Computed values

r2SCAN meta-GGA gives InPd9Ni6 (P4/mmm, tetragonal) a mean atomic volume of 14 Å^3/atom.

r2SCAN meta-GGA predicts that CoSi2P4 (C2) has a mean atomic volume of 17 Å^3/atom.

r2SCAN meta-GGA predicts that Be6AsP3 (P-3m1, trigonal) has a mean atomic volume of 14 Å^3/atom.

r2SCAN meta-GGA predicts that Fe2MnS4 (I-4, tetragonal) has a mean atomic volume of 21 Å^3/atom.

r2SCAN meta-GGA predicts that β-calcium orthosilicate (P2_1/c, monoclinic) has a mean atomic volume of 12 Å^3/atom. As measured, it has a volume of 12.32 Å³/atom (diffraction).

r2SCAN+rVV10 predicts that SiB2O5 (C2221) has a mean atomic volume of 11 Å^3/atom.

r2SCAN meta-GGA predicts that SnY2BaSe6 (Ima2, orthorhombic) has a mean atomic volume of 27 Å^3/atom.

r2SCANh gives silver indium disulfide (R-3m, rhombohedral) a mean atomic volume of 20 Å^3/atom. In the lab, it shows a volume of 19.76 Å³/atom (diffraction).

r2SCAN+rVV10 predicts that Zn3Sb2P4 (P-1, triclinic) has a mean atomic volume of 23 Å^3/atom.

r2SCAN meta-GGA predicts that In4NiC2 (P-3, trigonal) has a mean atomic volume of 19 Å^3/atom.

r2SCAN+rVV10 gives WCuNO6 (P-1, triclinic) a mean atomic volume of 12 Å^3/atom.

r2SCAN meta-GGA gives PbSi6 (R-3m, rhombohedral) a mean atomic volume of 21 Å^3/atom.